DFT results

With DFT (r2SCAN), we obtain for a (110)-oriented Ta2O5 surface in Cmmm, #65 (14.9 Å thick) an ionization energy of 6.77 eV.
Measurements on SnS2 (2H polytype, hexagonal layered, P-3m1) find an ionisation energy of 6.44 eV (single crystal, (001) face, 300 K, XPS valence band and secondary electron cut-off). Calculations on a (001)-oriented SnS2 surface in Fd-3m, #227 (10.4 Å thick) with DFT-PBEsol yield an ionization energy of 5.99 eV.
Calculations on a (100)-oriented MgCaH4 surface in P21/m, #11 (11.5 Å thick) with DFT-PBEsol yield an ionization energy of 5.72 eV.
With PBE0@PBE, we obtain for a (11-20)-oriented ferroelectric NbLiO3 surface (5.1 Å thick) an ionization energy of 7.89 eV.
Calculations on an atomically thin sheet of ZrSeS with DFT (r2SCAN) (remark: doubtful) yield an ionization energy of 6.03 eV.
Calculations on the (11-20) surface of Al2CO in P-6m2 (8.6 Å film) with r2SCAN+rVV10 yield an ionization energy of 5.33 eV.
With HSE06@PBE, we obtain for a (0001)-oriented beta-Si3N4 surface in P63/m, #176 (5.9 Å thick) an ionization energy of 7.04 eV.
Calculations on an atomically thin sheet of Al2PCl in Pmn21, #31 (2 layers thick) with HSE06@PBE yield an ionization energy of 6.40 eV.
Calculations on a sheet of Bi2Sb2SeTe5 with revPBE+D3(BJ) (remark: doubtful) yield an ionization energy of 5.07 eV.
Calculations on a (010)-oriented monoclinic ZrO2 surface in P21/c, #14 (5.2 Å thick) with DFT (r2SCAN) yield an ionization energy of 3.97 eV.
With DFT-PBE, we obtain for a (11-20)-oriented AgYF4 surface in R-3m, #166 (7.9 Å thick) an ionization energy of 6.16 eV.
With DFT-PBE, we obtain for a (010)-oriented GeSiN2O surface in Cm, #8 (9.0 Å thick) an ionization energy of 6.52 eV.
Calculations on an atomically thin sheet of ScCl3 in R-3, #148 (layer number N = 1) with vdW-DF-C09 yield an ionization energy of 8.00 eV.
Calculations on a (110)-oriented zinc-blende CdO surface (5.4 Å thick) with DFT (r2SCAN) yield an ionization energy of 5.66 eV.
Experiment gives SnO2 (rutile, P42/mnm) an ionisation energy of 8.5 eV. With DFT-PBEsol, we obtain for a (0001)-oriented SnO2 surface in P3221, #154 (6.3 Å thick) an ionization energy of 7.79 eV.
Calculations on the (110) surface of Mg2Si in Fm-3m (6.7 Å film) with DFT (r2SCAN) yield an ionization energy of 4.13 eV.
Calculations on a (110) thin film of InP (ca. 8 Å thick, outermost phosphorus exchanged for nitrogen) with PBE+D3 yield an ionization energy of 4.81 eV.
Calculations on a (100)-oriented Ga3PAs2 surface in Imm2, #44 (5.9 Å thick) with DFT-PBEsol yield an ionization energy of 5.13 eV.
Calculations on a (110) thin film of LiCl (ca. 7 Å thick, outermost lithium exchanged for sodium) with DFT-PBEsol yield an ionization energy of 6.01 eV.
Calculations on a (100)-oriented AlGa4As5 surface in Imm2, #44 (8.1 Å thick) with DFT-PBEsol yield an ionization energy of 5.07 eV.
With DFT-PBE, we obtain for a (110)-oriented GeSiO4 surface in I41md, #109 (8.6 Å thick) an ionization energy of 8.43 eV.
Experiment gives AlN (P63mc) an ionisation energy of 9.5 eV (air-exposed epitaxial film, unchanged after sputter and anneal, synchrotron ARUPS). With MS2, we obtain for a (10-10)-oriented wurtzite AlN surface (5.4 Å thick) an ionization energy of 5.74 eV.
Calculations on the (100) surface of Ga2AlAs3 in Imm2 (8.1 Å film) with DFT-PBE yield an ionization energy of 5.11 eV.
In the lab, CsCl (Pm-3m) shows an ionisation energy of 7.71 eV (photoelectric threshold). Calculations on a (001)-oriented B1 CsCl surface (13.8 Å thick) with DFT-PBEsol yield an ionization energy of 5.82 eV.